DFT results

Q: What does PBEsol give for BaFe2P2 [I4/mmm] (at 2.5 GPa)?
A: The volume is 17.0 Å³ per atom.
Measurements on BaFe2P2 (I4/mmm) at ambient pressure find a volume of 18.35 Å³/atom (diffraction).

Task: estimate the revTPSS result for BiLiO₆SnTi [No. 146].
Answer: mean electron effective mass 2.89 electron masses

Q: What does GFN1-xTB (tight binding) give for anatase (titanium dioxide) (at 10 GPa)?
A: The volume is 9.4 Å³ per atom.
Measurements on TiO2 (I41/amd) at ambient pressure find a volume of 11.36 Å³/atom (diffraction).

Q: What does HSE06 give for MnTe (manganese telluride) [No. 194]?
A: The net magnetic moment is 0.00 μB per atom.